Q: What does BLYP give for CaAl4O7 (C2/c)?
A: The lattice constant a is 13.014 Å, the b-axis lattice constant is 8.998 Å, the unit-cell edge length c is 5.534 Å and the β is 105.60 deg.
As measured, it has a = 12.894, b = 8.89, c = 5.449 Å (powder, X-ray diffraction, on the paper's own axes).

Q: What does revPBE+D3 give for K4Si23 (Pm-3n)?
A: The longitudinal wave velocity v<sub>l</sub> is 7.94 km s⁻¹, the shear wave velocity is 4.77 km s⁻¹ and the T<sub>Debye</sub> is 582 K.
Measurements on K4Si23 (Pm-3n) find a Debye temperature of 577 K (type-I clathrate).

Q: What does r2SCAN+rVV10 give for SiB6 (Pm-3m)?
A: The ΔH<sub>f</sub> is 0.51 eV per atom.
Experimentally, SiB6 (phase not stated) has a formation enthalpy of -117 kJ/mol.

Task: estimate the mTASK result for thorium oxide sulfide (No. 129) (r2SCAN-optimized structure).
Answer: theoretical lowest direct bandgap 2.30 eV
Measurements on it find a band gap of 2.22 eV (single crystal, single-crystal optical absorption).

Q: What does G₀W₀@HSE06 give for ferric oxychloride (No. 59) (structure optimized with r2SCAN+rVV10+U)?
A: The theoretical band gap E<sub>g</sub> is 3.95 eV.
Experimentally, FeOCl (Pmmn) has a band gap of 1.9 eV.

Q: What does DFT (PBE) give for tetragonal potassium dioxide (No. 139)?
A: The atomic volume is 17.7 A^3/atom.
In the lab, it shows a volume of 18.16 Å³/atom (diffraction).

Q: What does revTPSS give for CeRhAs (No. 62)?
A: The atomic volume is 19.0 A^3/atom.
Experimentally, CeRhAs (Pnma) has a volume of 19.92 Å³/atom (diffraction).

Task: estimate the HSEsol result for neodymium ditelluride (No. 129).
Answer: ΔH<sub>f</sub> -1.49 eV per atom

Q: What does vdW-DF-cx give for Bi4Ge3O12 (I-43d)?
A: The ΔH<sub>f</sub> is -1.55 eV per atom.

Q: What does MS2 give for TlTaS3 (Pnma)?
A: The lattice constant a is 9.311 Å, the b-axis lattice constant is 3.493 Å and the unit-cell edge length c is 14.352 Å.
Experiment gives it a = 9.228, b = 3.503, c = 14.209 Å (diffraction, on the paper's own axes).

Q: What does PBE+D3 give for rock-salt niobium(IV) carbide (No. 225) (remark: the same as its TO mode, since it is a metal in this method)?
A: The wavenumber of the LO mode at the zone centre is 542 cm⁻¹.

Task: estimate the r2SCAN+rVV10 result for perovskite samarium scandium oxide.
Answer: lattice constant a 5.761 Å, b-axis lattice constant 7.937 Å and unit-cell edge length c 5.499 Å
In the lab, it shows a = 5.759, b = 7.963, c = 5.528 Å (orthorhombic perovskite, Pnma setting, powder X-ray diffraction, on the paper's own axes).

Q: What does PBE0 give for EuPd<sub>2</sub>Si<sub>2</sub> (No. 139) (remark: the same as without the splitting, since it is a metal in PBE0)?
A: The highest phonon frequency as q → 0 including the nonanalytic term is 380 cm⁻¹.

Q: What does r2SCAN meta-GGA give for Pd<sub>2</sub>Al (No. 62)?
A: The binding energy per atom relative to free atoms is 4.76 eV per atom.

Task: estimate the PBE0 result for Ca<sub>10</sub>Ge<sub>16</sub>B<sub>6</sub>O<sub>51</sub> (No. 32).
Answer: lattice constant a 15.126 Å, b-axis lattice constant 26.397 Å and unit-cell edge length c 4.726 Å

Q: What does optB88-vdW give for Lu5Ge3 (P63/mcm)?
A: The atomic volume is 22.8 A^3/atom.

Task: estimate the r2SCAN meta-GGA result for β-triniobium octabromide.
Answer: atomic volume 27.1 A^3/atom
Experimentally, it has a volume of 25.64 Å³/atom (diffraction).

Q: What does optB88-vdW give for spinel CuV<sub>2</sub>S<sub>4</sub> (remark: in its own antiferromagnetic order)?
A: The net magnetization is 0.00 μB/atom.

Q: What does r2SCAN0 give for tetragonal CsPb<sub>2</sub>Br<sub>5</sub> (No. 140)?
A: The C33 is 14.7 GPa, the C44 is 8.6 GPa and the C66 is 15.6 GPa.

Q: What does DFT (PBEsol) give for beta-manganese monosulfide?
A: The theoretical band gap E<sub>g</sub> is 0.69 eV.

Task: estimate the r2SCAN+D3 result for rock-salt BaO (Fm-3m) (remark: without LO-TO splitting).
Answer: highest-frequency Γ mode without LO–TO splitting 110 cm⁻¹
In experiments on it, the highest zone-centre phonon is 146 cm⁻¹ (infrared TO mode).

Task: estimate the r2SCAN+D3 result for CsCl-type HfRh.
Answer: ΔH<sub>f</sub> -0.88 eV per atom
Experiment gives it a formation enthalpy of -191.6 kJ/mol (experimental value quoted from Topor and Kleppa).

Task: estimate the BEEF-vdW result for Bi<sub>2</sub>Ge<sub>3</sub>O<sub>9</sub> (No. 176).
Answer: rigidity modulus μ of the isotropic aggregate 28.6 GPa, isotropic Young's modulus 67.7 GPa, ν (polycrystalline) 0.184, C11 83.9 GPa, C12 8.1 GPa and C13 19.6 GPa

Q: What does LAK give for bixbyite indium sesquioxide?
A: The rigidity modulus μ of the isotropic aggregate is 63.7 GPa, the isotropic Young's modulus is 169 GPa, the ν (polycrystalline) is 0.327, the C11 is 250 GPa, the C12 is 119 GPa and the C13 is 119 GPa.
Experiment gives In2O3 (phase not stated) a Young's modulus of 160.03 GPa (film, 298 K, crystallised by plasma bombardment at -800 V bias, on glass, 30 nm indentation depth, nanoindentation).

Task: estimate the AM05 result for orthorhombic perovskite samarium ferrite (remark: 4f moments left out).
Answer: m<sub>spin</sub>(Fe) 3.46 Bohr magnetons
In the lab, it shows an ordered moment of 3.692 μB (single crystal, for Fe, single-crystal neutron diffraction at 300 K).

Task: estimate the DFT-LDA result for rock-salt cobalt monoxide (No. 225) (remark: the mean of the levels into which its lower symmetry splits it; the same as its TO mode, since it is a metal in this method).
Answer: wavenumber of the LO mode at the zone centre 373 cm⁻¹
In experiments on CoO (Fm-3m), the zone-centre LO phonon is 520 cm⁻¹ (rock-salt, neutron scattering).

Q: What does TASK give for defect chalcopyrite mercury gallium sulfide (r2SCAN-optimized structure)?
A: The theoretical lowest direct bandgap is 2.70 eV.
In experiments on it, the smallest direct gap is 2.84 eV (thiogallate, 300 K, optical).

Task: estimate the PBE0 result for forsterite (Mg2SiO4) (Pnma).
Answer: atomic volume 10.3 A^3/atom
In experiments on it, the volume is 10.37 Å³/atom (298 K, diffraction).

Q: What does r2SCAN meta-GGA give for silver gallium ditelluride (No. 122)?
A: The atomic volume is 30.7 A^3/atom.
As measured, AgGaTe2 (I-42d) has a volume of 29.51 Å³/atom (diffraction).

Q: What does HSE06+D3 give for chalcopyrite zinc tin diphosphide?
A: The high-frequency relative permittivity is 9.47.
In the lab, ZnSnP2 (I-42d) shows an electronic permittivity of 8.08 (chalcopyrite, 300 K).

Q: What does DFT (PBE) give for tetragonal spinel lithium zinc niobate (No. 95)?
A: The lattice constant a is 6.136 Å and the unit-cell edge length c is 8.464 Å.
In the lab, it shows a = 6.082 Å (tetragonally distorted spinel).

Q: What does revTPSS give for corundum-type titanium sesquioxide (No. 167)?
A: The net magnetization is 0.00 μB/atom.